Computed values

[GGA-PBE] Pb4MoWCr2O12 in I4/mmm (remark: not the ground state; doubtful): heat of formation = -1.69 eV per atom
[RPBE] HfZrC2 in Imma (remark: doubtful: it includes the strain energy of another functional's geometry): heat of formation = -0.94 eV per atom
[GGA-PBEsol] FeCoPdNi in Pmmm, +1.5% biaxial strain in the (100) plane: magnetic moment per atom = 1.38 μB/atom; vs experiment: unstrained Fe0.25Co0.25Ni0.25Pd0.25 (alloy, Fm-3m): saturation moment per atom = 1.478 μB (magnetization isotherm at 50 K)
[PET-OMat-S (machine-learned potential)] GeSi2 in P3m1, -3% uniaxial strain along [0001], other dimensions held (remark: without LO-TO splitting): top zone-centre optical mode = 495 cm-1
[GGA-PBEsol] InAl3O6 in R3: heat of formation = -2.70 eV per atom
[GW (G0W0 from PBE)] SnHfO4 in Cmmm, cell parameters taken from SnGeO4: calculated electronic band gap = 4.83 eV
[HSEsol] HfZrGe2O8 in C2/m: calculated electronic band gap = 3.53 eV
[r2SCAN meta-GGA] YIn3Ga2N6 in P3m1, cell parameters taken from YSc3Ga2N6: calculated electronic band gap = 1.33 eV
[GGA-PBE] Hf2Zr3N5 in R-3m, uniaxial [010] strain of -0.5%: unit-cell edge length a = 3.234 angstrom, unit cell dimension c = 39.70 angstrom, ρ_calc = 9.734 g cm⁻³, mean nearest-neighbour (NN) spacing = 2.273 angstrom, minimum first-shell coordination distance d_min of Zr = 2.288 angstrom, longest Zr bond length in the first coordination shell = 2.318 angstrom
[HSE06 hybrid DFT] GeBi2S2Te2, isolated sheet, uniaxial strain εyy = +1.6%, y in-plane and ⊥ shortest lattice vector (remark: doubtful): electron affinity χ = 4.73 eV
[LDA (VWN)] InAlPSb in Pmm2, +1% (001) biaxial strain (remark: doubtful: the gap is so narrow that the bands may be crossed or inverted): calculated minimum direct band gap = 0.108 eV
[LAK] InB5N6 in Cm: conduction-band effective mass = 0.61 m₀